Benchmark for C4H8F2O6Pb2S2 (C2/c)

Volume. Calculations give 10.92 Å³/atom with r²SCAN+rVV10. Experiment gives 11.09 Å³/atom (150 K, diffraction).